DFT results

Within N12, orthorhombic TiRh (Pmma) is found to have a cell volume per atom of 14.5 Å³ per atom. Experiment gives TiRh (P4/mmm) a volume of 14.60 Å³/atom (diffraction).

orthorhombic V2MoO8 (Cmm2) was studied in B3LYP, where its computed E_gap equals 2.34 eV.

Within r2SCAN, tetragonal Ti5Pt3 (P4/mmm) is found to have a mass per unit volume of 10.77 g/cm^3, an avg. NN distance rNN of 2.730 Å, a lattice parameter along the a axis of 3.198 Å, a c-axis lattice parameter of 12.43 Å and an average nearest-neighbor distance at the 8-coordinate Pt site of 2.732 Å.

Within GW (G0W0@r²SCAN), orthorhombic-I zirconium(IV) oxide is found to have a computed minimum direct energy gap of 5.455 eV. In the lab, ZrO2 (monoclinic, P21/c) shows a smallest direct gap of 5.3 eV (electron energy loss spectroscopy).

Within PET-OMat-S+D3(BJ) (machine-learned potential), trigonal Hg3Zn3S4Se2 (P3m1) is found to have a C44 of 16.65 GPa, a Hill-averaged Poisson ratio of 0.353, a longitudinal sound velocity vl (polycrystalline) of 3.663 km s⁻¹, a speed of sound (shear waves, polycrystal) of 1.746 km s⁻¹ and a θD^el of 203.7 K.

Within r2SCAN, orthorhombic Na2HgSnS2Te2 (Fmm2) is found to have a formation energy per atom of -0.63 eV atom⁻¹.

Within PBEsol, hexagonal Cu3Ni (P6_3/mmc) is found to have a DOS near EF (about ±0.2 eV) of 0.482 states/eV per atom.

Within r2SCAN, tetragonal Sn4SSeTe2 (P4/mmm) (at the lattice parameters of Ge4SSeTe2) is found to have a DOS near EF (about ±0.2 eV) of 0.125 states/eV per atom.

trigonal CdHg5S5Se (P3m1) was studied in M06-HF, where its computed E_gap equals 5.07 eV.

Within r²SCAN-L, rhombohedral Pt2Se3 (R-3m) (remark: doubtful: it includes the strain energy of another functional's geometry) is found to have a formation energy per atom of -0.36 eV atom⁻¹.

orthorhombic MgCdTe2 (Amm2) (uniaxially strained by +3% along [010]) was studied in LAK, where its cell volume per atom equals 36.8 Å³ per atom.

Within PBE, monoclinic W6Mn11C5 (C2/m) is found to have a computed E_CBM − E_VBM over the mesh k-points only (may exceed the true Eg, taken as 0 if below 0.1 eV) of 0.00 eV.